Simulation summary

Formula, Space group, observed, Method, Volume [Å³ per atom]
Hg3In2Ga4S12, I-4, -, r2SCAN+rVV10, 24
trigonal SnZrBr6, P312, -, r2SCAN+rVV10, 34
hexagonal Pt3Y, P63/mmc, Pt3Y (Pm-3m): volume = 16.84 Å³/atom (diffraction), r²SCAN, 17
rhombohedral CsKMgC2O6, R-3m, -, HSE06+D3, 13
cubic Na2S, -, volume = 23.39 Å³/atom (diffraction), r²SCAN, 23
NaCa4HO4, I4/m, -, r2SCAN+rVV10, 14
monoclinic ThSe3, P21/m, -, vdW-DF-cx, 28
monoclinic PdFe2As2Se4, P21/c, -, r2SCAN+rVV10, 17
Cd3Sc2O6, C2/m, -, r²SCAN, 13
rhombohedral AlLuO3, R3c, -, r2SCAN+rVV10, 10
orthorhombic GaTeCl, Pnnm, volume = 28.80 Å³/atom (diffraction), r²SCAN, 30
tetragonal Pt2Mg2U, I4/mmm, -, r²SCAN, 19
trigonal Ta3NaN4, P-3m1, -, PBE, 11
spinel Y2CdTe4, Fd-3m, -, r²SCAN, 36
tetragonal AlYCaO4, I4mm, -, r²SCAN, 11
monoclinic Pt2Mg2GeSi, P21/m, -, r²SCAN, 17
CmRu2C2, Fddd, -, r²SCAN, 14
hexagonal Ba3BO3As, P63/mmc, volume = 22.50 Å³/atom (diffraction), r2SCAN+rVV10, 23
orthorhombic TmNdS3, Cmcm, -, r²SCAN, 23
cubic Pd3Ca, Pm-3m, -, r²SCAN, 17
tetragonal OsNdSi3, I4mm, -, r²SCAN, 18
trigonal GaZnAsI, P-3m1, -, r2SCAN+rVV10, 27
orthorhombic NiMnP, Pnma, -, r²SCAN, 12
tetragonal GaTh, I41/amd, GaTh (Pnma): volume = 25.58 Å³/atom (diffraction), PBE, 26